Within PBE, LaVO3 in Pnma is found to have a magnetic moment per atom of 0.4 μB per atom. Ge₂As₂STe₄ in R3m (ε_biax = +1% in the (0001) plane) was studied in SCAN, where its calculated VBM–CBM gap equals 0.4 eV. PbSb2O6-type SrSb₂O₆ in P-31m was studied in PBE+D3(BJ), where its calculated E_g (direct) equals 3.123 eV. Within PBEsol, A7 Sb (+2.4% equibiaxial strain in (0001), other strain components zero) (remark: doubtful: the k-mesh, or the interpolation on it, may be too coarse) is found to have a density of states within about 0.2 eV of the Fermi energy of 0.069 states/eV per atom. layered hexagonal ScN was studied in PBEsol, where its lowest zone-center optical phonon frequency (negative if imaginary) equals 239.9 cm⁻¹. Within EAM (force field), 2H-Au (ε_biax = -0.5% in the (11-20) plane) (remark: without LO-TO splitting) is found to have a highest phonon wavenumber at q = 0 (without LO–TO splitting) of 132 cm⁻¹. CuAu-type NiPt was studied in LDA, where its average v_F equals 2.996 10⁵ m/s and its ΔE relative to the CuPt-type structure equals -52.60 meV atom⁻¹. KNaCoF₄ in Fmm2 was studied in PBE+U, where its atomic volume equals 15 Å^3/atom. Within PET-OMat-S (machine-learned potential), ScIn₃B₃ in R3m (ε_biax = +1.5% in the (0001) plane) is found to have an E_strained − E_unstrained of 4.738 meV atom⁻¹ and an average in-plane stress (tensile positive) of 2.334 GPa. CsRbPdHgI₆ in P4/nmm was studied in optB88-vdW (remark: doubtful: it includes the strain energy of another functional's geometry), where its energy per atom referenced to the I-4m2 atomic arrangement equals -1.094 meV atom⁻¹. YbCrMnBi₂ in P3m1 was studied in PET-OMat-S (machine-learned potential) (remark: doubtful: it relaxed to a cell whose proportions differ from the given one's by over 8%), where its bulk modulus B equals 48 GPa. ordered Ba₀.₅Sr₀.₅MnO₃ in P-6m2 (treated as non-magnetic) was studied in PBE, where its atomic volume equals 13 Å^3/atom. klockmannite CuSe (ε_biax = -2.4% in the (0001) plane) was studied in PET-OMAD-S (machine-learned potential), where its atomic volume equals 19 Å^3/atom. Measurements on unstrained CuSe (P63/mmc) find a volume of 19.31 Å³/atom (diffraction). Al₃AsSb₂ in P3m1 was studied in PBEsol+D3, where its calculated E_g (direct) equals 0.487 eV. Within RPBE+SOC, a sheet of WVSSe₃ (remark: doubtful) is found to have a work function of 5.1 eV. A sheet of ordered GeS₁.₂₅Se₀.₇₅ was studied in HSE06 (remark: doubtful: the step to a band edge, which was taken from another method's bands, may not hold here), where its calculated VBM–CBM gap equals 0.5 eV. Within r²SCAN, PtNi7Ge7Si in Cm (-1.6% biaxial strain in the (001) plane) is found to have an atomic volume of 13 Å^3/atom. V₂TaMoP₄ in P-6m2 (ε_biax = -1% in the (0001) plane) was studied in PBE, where its atomic volume equals 14 Å^3/atom. Within PBE, Co₂Si in Fm-3m is found to have a lowest zone-center optical phonon frequency (negative if imaginary) of 237.1 cm⁻¹. Mo₃CrCN₃ in Pm was studied in PBE, where its atomic volume equals 10 Å^3/atom. Ge5SSe2Te2 in Cm (-3% biaxial strain in the (001) plane) was studied in LDA, where its atomic volume equals 22 Å^3/atom. Within PET-OMat-S (machine-learned potential), Ta₃MoC₄ in Pm-3m is found to have a lowest zone-center optical phonon frequency (negative if imaginary) of 65.38 cm⁻¹. Mn₃FeGe₄ in R3 (under 2 GPa) was studied in LAK, where its density of states within about 0.2 eV of the Fermi energy equals 0.456 states/eV per atom, its spin polarization near E_F equals -4.00 % and its maximum local spin moment equals 2.833 μ_B. Within PBEsol, InCuO in Aem2 (-1% uniaxial strain parallel to [100]) is found to have a density of states within about 0.4 eV of the Fermi energy of 0.187 states/eV per atom and an E_strained − E_unstrained of 0.074 meV atom⁻¹.